[PET-OMAD-S (machine-learned potential)] Y3In2Ag [P-3m1]: cell volume per atom = 24.8 Å^3/atom
[HSE06] ZrTiCSe [R3m]: near-Fermi-level density of states (DOS, window half-width ≈ 0.2 eV) = 0.133 states/eV per atom
[GFN1-xTB (tight binding)] TiSi3C4 [P3m1], +1.6% uniaxial strain along [0001]: strain energy = 2.654 meV/atom, stress along the uniaxial loading direction (positive for tension) = 4.710 GPa
[PBEsol] Ni5Al [Cmmm], ε_[001] = -1.5%, uniaxial (remark: without LO-TO splitting): maximum zone-center phonon frequency (no LO-TO splitting) = 348 cm-1
[B1WC] chalcopyrite CdGeAs2 [I-42d], +3% uniaxial strain along [110] (remark: doubtful): calculated VBM–CBM gap = 0.42 eV [observed: unstrained CdGeAs2 (chalcopyrite, I-42d): band gap = 0.54 eV]
[PBEsol] K2Li2SnTe4 [Fmm2], +2.4% isotropic strain within the (001) plane (remark: doubtful): one-third of the trace of the high-frequency dielectric tensor = 6.739, directionally averaged long-wavelength refractive index = 2.596
[PET-MAD-S 1.6 (machine-learned potential)] CdSe [R3m], ε_[1-100] = -2%, uniaxial (remark: without LO-TO splitting): maximum zone-center phonon frequency (no LO-TO splitting) = 199 cm-1
[PET-OMat-S (machine-learned potential)] triclinic CaGe2O5, +2% biaxial (100) strain at constant perpendicular cell length (remark: without LO-TO splitting): maximum zone-center phonon frequency (no LO-TO splitting) = 766 cm-1
[r2SCAN+D3(BJ)] W3MoS2Se6 [P3m1], +0.75% biaxial strain in the (0001) plane: strain energy = 1.746 meV/atom, direction-averaged in-plane stress σ_ip (positive for tension) = 1.860 GPa
[N12-SX] β-ZrSi: near-Fermi-level density of states (DOS, window half-width ≈ 0.2 eV) = 0.197 states/eV per atom, average Fermi velocity = 6.292 10⁵ m/s
[r2SCAN] rock-salt CdS, +2% isotropic strain within the (111) plane: a-axis length = 5.501 angstrom, density = 5.769 g/cc, nearest-neighbor distance averaged over all atoms = 2.751 angstrom, shortest S–neighbor distance in the first coordination shell = 2.751 angstrom, longest S bond length in the first coordination shell = 2.751 angstrom, strain along the (111) plane normal = -1.753 % [observed: unstrained CdS (Fm-3m): a = 5.464 Å (powder); unstrained CdS (greenockite, hexagonal, P63mc): density = 4.82 g/cm³]
[PBEsol] B5N3As2 [Imm2]: near-Fermi-level density of states (DOS, window half-width ≈ 0.2 eV) = 0.043 states/eV per atom
[r2SCAN] Ag3Sn [Pm-3m]: near-Fermi-level density of states (DOS, window half-width ≈ 0.4 eV) = 0.316 states/eV per atom, highest zone-center phonon frequency of the computed cell = 148.1 cm-1
[PBEsol] CuHg2GaSe4 [I-4]: c44 = 29.32 GPa, Poisson's ratio (Hill) = 0.346, longitudinal sound velocity v_l (polycrystalline) = 3.514 km/s, polycrystalline transverse sound velocity = 1.707 km/s, Debye temperature (elastic) = 195.7 K
[HSE06] Na2LiAlI4 [I4/mmm]: calculated VBM–CBM gap = 1.68 eV
[r2SCAN] BaTe [Pm-3m], at 3 GPa: cell volume per atom = 35.4 Å^3/atom [observed: BaTe (Fm-3m) at ambient pressure: volume = 42.62 Å³/atom (diffraction)]
[r2SCAN] GaAl3N2P2 [P3m1], +1.5% isotropic strain within the (0001) plane: strain energy = 4.722 meV/atom, direction-averaged in-plane stress σ_ip (positive for tension) = 3.204 GPa
[optB88-vdW] La3In2Al [P-3m1] (remark: doubtful: it includes the strain energy of another functional's geometry): E_f = -0.48 eV per atom
[HSE06] SnZnSe2 [Cm]: calculated VBM–CBM gap = 1.55 eV
[PBEsol] Cu2CoGeSe4 [I-42m]: maximum local spin moment = 1.787 μB
[HSE06] gray tin (Sn), +2.4% isotropic strain within the (001) plane: strain energy = 8.567 meV/atom, direction-averaged in-plane stress σ_ip (positive for tension) = 1.603 GPa
[PBEsol+D3(BJ)] Ca2SSe [R-3m]: calculated VBM–CBM gap = 1.83 eV
[GFN1-xTB (tight binding)] Ti4C5 [I4/m]: cell volume per atom = 10.6 Å^3/atom
[PET-OMAD-S (machine-learned potential)] Mo6PtIr [Pm-3]: longitudinal sound velocity v_l (polycrystalline) = 5.520 km/s, polycrystalline transverse sound velocity = 2.702 km/s, Debye temperature (elastic) = 365.2 K